Mn3Al2Si3O12 garnet by AM05 -> Mn spin moment 4.23 Bohr magnetons
Mn3Sn (P63/mmc) by r2SCANh -> Mn spin moment 4.26 Bohr magnetons [experiment: ordered moment 3 μB (hexagonal, AB-stacked breathing kagome, for Mn, neutron diffraction)]
Heusler Mn2VGa (Fm-3m) by HSEsol -> Mn spin moment 3.86 Bohr magnetons, V spin moment 2.35 Bohr magnetons [experiment: ordered moment -1.28 μB (for Mn, 295 K, neutron diffraction at room temperature), ordered moment 0.7 μB (for V, with roughly 8% anti-site disorder, at 6 K, by neutron diffraction)]
alpha-Mn3O4 by r2SCAN+D4 -> Mn spin moment 3.91 Bohr magnetons [experiment: ordered moment 3.05 μB (hausmannite, for Mn, 29 K, octahedral B site)]
FeB-type MnB (Pnma, #62) by rev-vdW-DF2 -> Mn spin moment 1.78 Bohr magnetons
CsMnBr3 (P63/mmc) by PBE+D3 -> Mn spin moment 4.34 Bohr magnetons [experiment: ordered moment 3.5 μB (CsNiCl3 type, for Mn, 4.5 K)]
CuMnO2 (C2/m, #12) by r2SCAN -> Mn spin moment 3.27 Bohr magnetons [experiment: ordered moment 3.03 μB (for Mn, 4 K, neutron powder diffraction)]
cubic KMnF3 by PBE -> Mn spin moment 4.14 Bohr magnetons [experiment: ordered moment 5 μB (perovskite, for Mn)]
MnI2 (P-3m1) by revPBE (remark: it relaxed far from the starting structure) -> Mn spin moment 4.48 Bohr magnetons [experiment: ordered moment 4.6 μB (hexagonal, for Mn, neutron diffraction)]
La4Cu6MnS10 (P-1, #2) by HSE06+D3 (remark: D3 may have made this false) -> Mn spin moment 4.41 Bohr magnetons
K2Mn(SO4)2·2H2O (P-1) by revPBE+D3 (remark: D3 may have made this false) -> Mn spin moment 4.20 Bohr magnetons
wolframite-type MnMoO4 (P2/c, #13) by HSE06+D3 (remark: D3 may have made this false) -> Mn spin moment 4.11 Bohr magnetons